C₂TaV₂ (R3̄m, No. 166), +1.6% biaxial strain in the (11-20) plane; DFT (r2SCAN); lattice constant c 21.37 Å; volumetric mass density 8.965 g/cm³; average nearest-neighbour interatomic distance 2.069 Å; distance from vanadium to the closest atom in its first coordination shell 2.029 Å; longest V–X distance (X = first-shell neighbor) 2.053 Å; strain perpendicular to the (112̄0) plane -0.806 %
antimony(V) chloride (P6₃/mmc, No. 194), at 1.5 GPa; rev-vdW-DF2; me* 0.30 m₀
C8H12N4 (P-1); r2SCAN+D3(BJ); me* 3.69 m₀
dibismuth tetroxide (C2/c, No. 15); DFT-PBEsol; cell volume per atom 14 Å³/atom; vs experiment: volume = 13.98 Å³/atom (diffraction)
HSScSe (Cmc2₁, No. 36), +2% biaxial strain in the (010) plane; r2SCAN+rVV10; cell volume per atom 22 Å³/atom
strontium pyrotantalate (C2/m, No. 12); DFT-PBEsol; me* 2.01 m₀
monoclinic FeNbO4 (P2/c), +1% biaxial strain in the (001) plane; DFT (r2SCAN); magnetic moment 0.8 μ_B/atom
PuF3 (P63/mmc), +2.4% uniaxial strain along [11-20], other dimensions held; hybrid DFT (HSE06); magnetic moment 1.2 μ_B/atom
GeS₄Sc₆Sn (C2/m, No. 12), +2% uniaxial strain along [010]; DFT (r2SCAN); longest Ge–X distance (X = first-shell neighbor) 2.748 Å; avg. transverse strain εT -0.606 %
GaMnPd₂ (Fm3̄m, No. 225), on the lattice of Co2MnGa; DFT-PBEsol; average nearest-neighbour interatomic distance 2.449 Å; mean distance d_avg of the 8 nearest atoms from the Pd site 2.449 Å
C₂H₆O₆ (P2₁/c, No. 14), at 1.5 GPa; optPBE-vdW; me* 4.06 m₀
Si6H22N2O6P2 (P21/c); r2SCAN+rVV10 (remark: doubtful); directionally averaged hole effective mass (harmonic mean) 3.240 m₀
magnesium boronitride (P4/mmm, No. 123), +1% biaxial strain in the (001) plane; DFT (r2SCAN); lowest photon energy hν with α ≥ 10 μm⁻¹ 3.800 eV; reflectance at 589 nm 14.04 %; optical constant n at 589 nm 2.186; optical constant k at λ = 589 nm 0.145; optical constant n at 193 nm 2.316; optical constant k at λ = 193 nm 0.800
wurtzite aluminium nitride (P6₃mc, No. 186), +1.5% shear strain between [1-100] and [11-20]; DFT (r2SCAN); me* 0.31 m₀
LiNbO3-type ZnTiO3 (R3c), +2.25% shear strain between [0001] and [1-100]; MACE-MPA-0 (machine-learned potential); elastic strain energy 0.899 meV/atom; tangential stress 1.185 GPa
CoIrNiV (Pmmm, No. 47); DFT (r2SCAN) (remark: doubtful); ΔHf -0.3 eV per atom